First-principles data

BiPtSb in R3, #146, -1.5% biaxial strain in the (0001) plane, other dimensions held by DFT-PBEsol => DOS near E_F (about ±0.4 eV) 0.250 states/eV per atom, E_strain 8.190 meV atom⁻¹, direction-averaged in-plane stress σ_ip (positive for tension) -3.852 GPa
AlYSe3 in R-3c, #167 by DFT-PBE (remark: doubtful: it includes the strain energy of another functional's geometry) => total energy with respect to the Imma structure 23.64 meV atom⁻¹
AlVO4 in I-4m2, +0.5% biaxial strain in the (100) plane by PBE0 => calculated E_g (direct) 2.513 eV
CuPt-ordered GaInSb2, +1% biaxial strain in the (0001) plane by DFT-PBEsol (remark: without LO-TO splitting) => highest-frequency Γ mode without LO–TO splitting 201 1/cm
tetragonal RuTa, started as Cmmm by TPSS (remark: doubtful: it includes the strain energy of another functional's geometry) => total energy with respect to the P4/mmm structure 1.16 meV atom⁻¹
SnAg2Br6 in Fm-3m, #225 by PET-OMAD-S (machine-learned potential) (remark: without LO-TO splitting) => highest-frequency Γ mode without LO–TO splitting 230 1/cm
CdPbSeTe in R3m, #160, at 2 GPa by PET-OMat-S (machine-learned potential) => average volume per atom 28 Å³/atom
TiS in F-43m by DFT-PBE => formation energy from the elements -1.0 eV atom⁻¹ [expt.: TiS (P63/mmc): formation enthalpy -65 kcal/mol (298 K)]
Hf2ZrTaSe8, sheet, +1% uniaxial strain in its plane, at right angles to a shortest lattice vector, other dimensions held by DFT-PBEsol => electron work function 5.1 eV
MgCdTe2 in P3m1, #156 by DFT-PBEsol => harmonic average of the effective mass of holes over crystal directions 0.293 m_0
Co4Nb3Ti in P4/mmm, #123, +1% biaxial strain in the (001) plane by DFT (LDA) => DOS near E_F (about ±0.2 eV) 1.655 states/eV per atom, spin polarization near E_F -6.27 %, largest single-site spin moment (m_max) 0.208 Bohr magnetons
MoWS4 in P-6m2, #187, -2% uniaxial strain along [1-100] by PBE0@PBE => calculated band gap 2.0 eV [expt.: unstrained MoWS4 (alloy, P63/mmc): band gap 1.4 eV (photoluminescence at ambient conditions)]
TiZrSn2O6 in P4mm, #99 by DFT-PBE => harmonic average of the effective mass of holes over crystal directions 0.540 m_0
VMoS4 in P-6m2, #187 by DFT-r2SCAN => DOS near E_F (about ±0.2 eV) 0.129 states/eV per atom, spin polarization near E_F -53.60 %, largest single-site spin moment (m_max) 0.974 Bohr magnetons
AlIn2Sc2BN6 in Cm, #8 by DFT (LDA) => effective mass of electrons 0.24 m_0
Zr2PbBaO6 in Amm2, #38 by DFT-PBEsol => unit-cell parameter a 8.326 Å, length of lattice vector b 5.887 Å, unit cell dimension c 5.958 Å, density 7.085 g/cm^3, average nearest-neighbor distance ⟨d_NN⟩ 2.165 Å, distance from zirconium to the closest atom in its first coordination shell 2.042 Å